Simulation summary

cubic MgTiO3 (magnesium metatitanate) (No. 221); PBE+U; K0: 180 GPa; vs measured: MgTiO3 (R-3): bulk modulus 161 GPa (single crystal, high-pressure single-crystal X-ray diffraction)
orthorhombic AlAsGaSb (No. 24); PET-OMAD-S (machine-learned potential); K0: 56 GPa
α-cristobalite silicon dioxide; non-SCC DFTB (tight binding); K0: 16 GPa; vs measured: bulk modulus 11.5 GPa (single crystal, X-ray diffraction under pressure)
cubic perovskite caesium germanium iodide; DFT (PBE); K0: 18 GPa
trigonal MoN4Nb2Ti (No. 156); PET-MAD-S 1.6 (machine-learned potential); K0: 252 GPa
monoclinic HfO8Ta3 (No. 12); PET-OMat-S (machine-learned potential); K0: 236 GPa
orthorhombic Cs2Se3 (No. 36), on the lattice of Cs2Te3; DFT (PBEsol); K0: 3 GPa
rhombohedral GeSi (No. 166); GFN1-xTB (tight binding); K0: 78 GPa
trigonal Al3AsP2 (No. 156); DFT-LDA; K0: 85 GPa
tetragonal Ag2NbO6Ta (No. 83); MACE-MPA-0 (machine-learned potential); K0: 160 GPa
rhombohedral Au2Cl6Re (No. 148); DFT-LDA (remark: not the ground state; doubtful); K0: 45 GPa
dhcp aluminium, started as P63/mmc; DFT (PBEsol); K0: 82 GPa; vs measured: Al (Fm-3m): bulk modulus 75 GPa (293 K)
bct elemental tin (No. 139); DFT (r2SCAN); K0: 51 GPa; vs measured: bulk modulus 56.65 GPa (body-centered tetragonal, high-pressure phase, extrapolated to zero pressure, diamond anvil XRD)
B1 indium(III) nitride; rev-vdW-DF2; K0: 161 GPa; vs measured: bulk modulus 170 GPa (rocksalt)
trigonal AlInN3Sc (No. 156), P3m1 order with 25% unlike pairs; DFT (PBEsol); K0: 213 GPa
Zn2Al2O5 (P63/mmc); SevenNet-0 (machine-learned potential); K0: 167 GPa